DFT results

As₂Cl₂SSe (Pm, no. 6) by LDA → volume 22.2 Å^3/atom
Ba₅SSeTe₃ (Cm, no. 8) by PBEsol (remark: without LO-TO splitting) → highest phonon wavenumber at q = 0 (without LO–TO splitting) 165 1/cm
NaBC (P-6m2) by PET-OMat-S (machine-learned potential) → volume 9.6 Å^3/atom
Ca₂GeN₄Si (I4̄, no. 82) by optB88-vdW → effective mass of electrons 0.36 m_e
MgHfAu2 (Fm-3m) by PBEsol → volume 18.1 Å^3/atom
Hg4Se3S (P-43m) by PET-OMat-S (machine-learned potential) → energy of mixing ΔE_mix (reference states: HgSe and HgS, both in space group F4̄3m) 3.309 meV per atom
La₄O₄Se₃ (Amm2, no. 38) by r²SCAN (remark: without LO-TO splitting) → highest phonon wavenumber at q = 0 (without LO–TO splitting) 471 1/cm
Be₄CsP₃ (P4/mmm, no. 123) by PBEsol → B0 57 GPa
AsCa₄ClTe₂ (I4/mmm, no. 139) by r2SCAN+D3(BJ) → calculated direct gap Eg,dir 1.811 eV
AsCa₂Cu₂Sb (P6̄m2, no. 187) by LDA → B0 68 GPa
Li₂NaO₄Ta (C2/m, no. 12) by B1WC (remark: doubtful: it includes the strain energy of another functional's geometry) → energy of mixing ΔE_mix (reference states: Li₃TaO₄ and Na₃TaO₄, both in space group C2/m) 29.32 meV per atom
Mg₃O₄Zn (Pm3̄m, no. 221), -4.5% uniaxial deformation along [111], cell otherwise fixed by GW (G₀W₀@r2SCAN) → calculated E_gap 5.22 eV
As₂AuGe (C2/m, no. 12) by HSE06 → calculated E_gap 0.00 eV
CsCl-type nickel monoaluminide, [110] axis strained uniaxially by +2% by EAM (force field) → volume 11.5 Å^3/atom; vs experiment: unstrained NiAl (Pm-3m): volume 11.96 Å³/atom (diffraction)
AsCd₂Ge₂P₂Sb (C2, no. 5), lattice fixed to that of Cd₂Sn₂AsP₂Sb by r²SCAN → lowest optical phonon frequency at Γ (imaginary shown as negative) 54.13 1/cm
As₂GeSn (Cm, no. 8) by MS1 (remark: doubtful: it includes the strain energy of another functional's geometry) → energy of mixing ΔE_mix (reference states: GeAs and SnAs, both in space group C2/m) 18.51 meV per atom
Ga₃N₂P (I4̄m2, no. 119) by PBEsol → DOS within ~0.2 eV of EF 0.064 states/eV per atom
Ag₂AuCa₃Pt₃Sr₃ (C2, no. 5) by PBEsol → longitudinal wave velocity of the polycrystalline aggregate 3.271 km s⁻¹, shear sound speed (polycrystalline) 1.724 km s⁻¹, elastic Debye temperature θD 195.2 K
TiIrPtNi (Pmmm) by rMS-RPBEl → E_f -0.75 eV per atom
CoHf₂V₃ (R3̄m, no. 166), [112̄0] axis strained uniaxially by -2% by PBEsol → volume 15.0 Å^3/atom
As₄BePbSiZn (I4̄, no. 82) by MACE-MPA-0 (machine-learned potential) → B0 64 GPa
CaPtGe (P63/mmc) by MACE-MPA-0 (machine-learned potential) (remark: without LO-TO splitting) → highest phonon wavenumber at q = 0 (without LO–TO splitting) 195 1/cm
SrAl2O4 (C2), -0.75% biaxial strain in the (010) plane by r2SCAN+D4 → calculated direct gap Eg,dir 5.060 eV; vs experiment: unstrained SrAl2O4 (P21): band gap 6.5 eV
CaPb₂SnTe₄ (P2/m, no. 10), [001] axis strained uniaxially by +2.4% by HSE06 (remark: without LO-TO splitting) → highest phonon wavenumber at q = 0 (without LO–TO splitting) 167 1/cm